Calculated properties

AlInZn3O6 (No. 160) by r²SCAN → orientationally averaged effective hole mass (harmonic average) 1.173 m_e
Cu3Ca2Ba2HgO8 (No. 123) by GGA-PBE → near-Fermi-level density of states (DOS, window half-width ≈ 0.4 eV) 0.144 states/eV per atom
AlBiTiScO6 (No. 146), -1.6% isotropic strain within the (0001) plane by GGA-PBEsol → out-of-plane strain ε⊥ for the (0001) orientation 3.941 %
PbGe5C2 (No. 156) by SCAN → mean atomic volume 17.8 A^3/atom
HfSiO4 (No. 3), -2.25% strain applied along the [010] axis by GGA-PBE (remark: doubtful) → orientationally averaged effective hole mass (harmonic average) 3.247 m_e
GeZrBi2Br2, nanosheet, constrained to the HfZrBi2Br2 lattice by vdW-DF-cx (remark: doubtful) → near-Fermi-level density of states (DOS, window half-width ≈ 0.2 eV) 0.547 states/eV per atom
Na2O (No. 224), external pressure of 2 GPa by HSEsol → calculated direct band gap 1.882 eV
Mg2SiO4 (No. 227) by HSE06+D3(BJ) → calculated direct band gap 6.624 eV [lab value: Mg2SiO4 (Pnma): optical gap 8.4 eV (optical absorption and reflectivity)]